Experiment gives LuS (Fm-3m) a volume of 18.85 Å³/atom (diffraction). According to r2SCAN meta-GGA, B1 lutetium monosulfide has a cell volume per atom of 19.3 Å³ per atom.
At the DFT (PBEsol) level, GaAl2N3 (No. 164) shows a cell volume per atom of 8.7 Å³ per atom.
According to GFN1-xTB (tight binding), zinc-blende aluminium phosphide has a cell volume per atom of 21.5 Å³ per atom.
At the PET-OMAD-S (machine-learned potential) level, Al2CuTi (No. 160) shows a cell volume per atom of 14.8 Å³ per atom.